Computed values

Calculations on trigonal PbCdTe<sub>2</sub> in #156 with r2SCAN yield a computed E<sub>gap</sub> of 1.05 eV. With r2SCAN+D3(BJ), we obtain for trigonal ordered Hg<sub>0.5</sub>Zn<sub>0.5</sub>Se in #164 a unit-cell edge length a of 4.243 angstrom, a cell parameter along the c axis of 13.19 angstrom, a mass per unit volume of 6.848 g/cm³, an average distance from each atom to its closest neighbor of 2.545 angstrom and a shortest interatomic distance involving Hg of 2.587 angstrom. Calculations on AlIn2N3 in P-3m1 with HSE06 yield a computed E<sub>gap</sub> of 2.01 eV. With RPBE, we obtain for BaSrHf2O6 in P4/mmm (-0.8% biaxial strain in the (110) plane) an E(ε) − E(0) of 1.430 meV atom⁻¹ and a mean in-plane normal stress in the tension-positive convention of -2.468 GPa. Calculations on 1T-PtSe<sub>2</sub> in #164 ((0001) plane strained biaxially by +1%) with vdW-DF-cx yield a D(E) averaged from about 0.2 eV below to about 0.2 eV above E<sub>F</sub> of 0.246 states/eV per atom, an E(ε) − E(0) of 2.033 meV atom⁻¹ and a mean in-plane normal stress in the tension-positive convention of 1.459 GPa. Calculations on hexagonal La<sub>2</sub>O<sub>3</sub> in #191 (initial symmetry P-62m) with HSE06@PBE yield a computed E<sub>gap</sub> of 2.90 eV. In the lab, La2O3 (P-3m1) shows a band gap of 5.4 eV (single crystal, optical absorption edge). Calculations on trigonal Ti<sub>2</sub>TaCu<sub>3</sub> in #156 with EAM (force field) yield a volume per atom of 15.1 Å³ per atom. Calculations on SnZnO2 in P4/mmm with PBE yield a lowest Γ-point phonon frequency excluding acoustic modes (imaginary reported as negative) of -186.1 cm-1. Calculations on rhombohedral Ag<sub>4</sub>AsF in #166 with PET-MAD-S 1.6 (machine-learned potential) yield an elastic modulus C<sub>11</sub> of 106.8 GPa, an elastic modulus C<sub>12</sub> of 83.09 GPa, an elastic modulus C<sub>13</sub> of 43.49 GPa, an elastic modulus C<sub>33</sub> of 168.1 GPa and an elastic modulus C<sub>44</sub> of -1.41 GPa. With PET-OMat-S (machine-learned potential), we obtain for orthorhombic ordered Ge<sub>0.125</sub>Si<sub>0.875</sub> in #25 (at p = 2 GPa) (remark: without LO-TO splitting) a highest optical phonon frequency at Γ of 509 cm-1. With LDA, we obtain for tetragonal Hf<sub>2</sub>Li in #139 (at the lattice parameters of Hf<sub>2</sub>Ag) a lowest Γ-point phonon frequency excluding acoustic modes (imaginary reported as negative) of 129.2 cm-1. Calculations on monoclinic Ti<sub>2</sub>NbVO<sub>8</sub> in #8 ((001) plane strained biaxially by +1%) with PBEsol yield a magnetic moment of 0.17 μ_B/atom.